First-principles data

DFT-PBEsol run on AuTaF₆ in P4₂/mcm (remark: without LO-TO splitting) finished: highest Γ-point phonon frequency = 673 1/cm
DFT-PBEsol run on scandium monogermanide in Cmcm (remark: without LO-TO splitting) finished: highest Γ-point phonon frequency = 267 1/cm
DFT-HSE06 run on ZrVSb in I4/mmm (remark: without LO-TO splitting) finished: highest Γ-point phonon frequency = 295 1/cm
DFT-r2SCAN run on ScPt2Si2 in I4/mmm (remark: without LO-TO splitting) finished: highest Γ-point phonon frequency = 519 1/cm
DFT-r2SCAN run on SnSi₇C₂Ge₆ in Imm2 (remark: without LO-TO splitting) finished: highest Γ-point phonon frequency = 588 1/cm
DFT-PBEsol run on Ag₄CuAl₅ in P6̄m2 (remark: without LO-TO splitting) finished: highest Γ-point phonon frequency = 300 1/cm
HSE06+D3(BJ) run on In₄Se₃S in R3m, [112̄0] axis strained by +1%, remaining dimensions unchanged (remark: without LO-TO splitting) finished: highest Γ-point phonon frequency = 274 1/cm
PET-OMat-S (machine-learned potential) run on Sr₂SnSe₃ in P3̄m1 (remark: without LO-TO splitting) finished: highest Γ-point phonon frequency = 174 1/cm
PET-OMat-S (machine-learned potential) run on dimanganese nitride in Pnnm (remark: without LO-TO splitting) finished: highest Γ-point phonon frequency = 524 1/cm
SevenNet-l3i5 (machine-learned potential) run on PbGe in Imm2 (remark: without LO-TO splitting) finished: highest Γ-point phonon frequency = 213 1/cm
MACE-MPA-0 (machine-learned potential) run on TaVNbRu in P4mm, lattice parameters set to TaVMoRu values (remark: without LO-TO splitting) finished: highest Γ-point phonon frequency = 286 1/cm
rVV10 run on titanium triselenide in P2₁/m, shear strain of +1.2% between the [010] and [100] directions (remark: without LO-TO splitting) finished: highest Γ-point phonon frequency = 308 1/cm
PET-OMAD-S (machine-learned potential) run on LaCu₂SiAs in I4mm (remark: without LO-TO splitting) finished: highest Γ-point phonon frequency = 334 1/cm
vdW-DF2 run on CuAu-ordered copper indium disulfide in P4̄m2 (remark: without LO-TO splitting) finished: highest Γ-point phonon frequency = 258 1/cm; vs measured: CuInS2 (I-42d): highest zone-centre phonon 328 cm⁻¹ (infrared spectroscopy)
DFT-r2SCAN run on K₂NaAsBr₂Cl₄ in I4/mmm (remark: without LO-TO splitting) finished: highest Γ-point phonon frequency = 279 1/cm
WC run on Rb₂AuF in Cmcm (remark: without LO-TO splitting) finished: highest Γ-point phonon frequency = 245 1/cm